Calculated properties

hybrid DFT (HSE06) gives Y₂In [P6₃/mmc, no. 194] (+1.2% uniaxial deformation along [1-100]) a volume of 28.7 Å³ per atom. In the lab, unstrained Y2In (P63/mmc) shows a volume of 28.26 Å³/atom (diffraction).

DFT (PBEsol) gives Cd₇S₄Te₃ [Imm2, no. 44] a volume of 28.4 Å³ per atom.

PET-OMAD-S (machine-learned potential) predicts that InAl₂P₃ [Imm2, no. 44] has a volume of 21.9 Å³ per atom.

AM05 gives Rh₂Ga₂Ge [P-3m1, no. 164] a volume of 15.3 Å³ per atom.

DFT (PBEsol) gives AuCu₄ [I4/m, no. 87] a volume of 12.5 Å³ per atom.

WC gives PdAuAgIn [P4₂/mmc, no. 131] a volume of 17.0 Å³ per atom.

DFT (PBEsol) gives β-tin [I4₁/amd, no. 141] ((100) biaxial strain, ε = -1.2%) a volume of 26.6 Å³ per atom. As measured, unstrained Sn (I41/amd) has a volume of 27.06 Å³/atom (298 K, diffraction).

HISS+SOC gives TaGe [Fdd2, no. 43] a volume of 17.5 Å³ per atom.

rev-vdW-DF2 gives FeBe3 [P4/mmm] (-1.6% uniaxial strain along [110]) (remark: not the ground state) a volume of 8.3 Å³ per atom.

r²SCAN+rVV10 gives LaHfNi [P4/nmm, no. 129] a volume of 22.4 Å³ per atom.

GFN1-xTB (tight binding) gives Ga₃P₂As [C2/m, no. 12] a volume of 24.1 Å³ per atom.

EAM (force field) predicts that PdAuCu [I4mm, no. 107] (remark: doubtful: it relaxed to a cell whose proportions differ from the given one's by over 8%) has a volume of 14.6 Å³ per atom.

PET-MAD-S 1.6 (machine-learned potential) gives La₂ZnIn [Pmm2, no. 25] a volume of 28.0 Å³ per atom.

DFT (PBEsol) gives Ti₄AuSnC₂ [P-6m2, no. 187] a volume of 14.0 Å³ per atom.

DFT (r2SCAN) gives MgV₂S₆ [C2/m, no. 12] a volume of 23.1 Å³ per atom.

DFT (PBEsol) predicts that Zr₂InN [P6₃/mmc, no. 194] ((0001) biaxial strain, ε = -1.5%) has a volume of 16.7 Å³ per atom.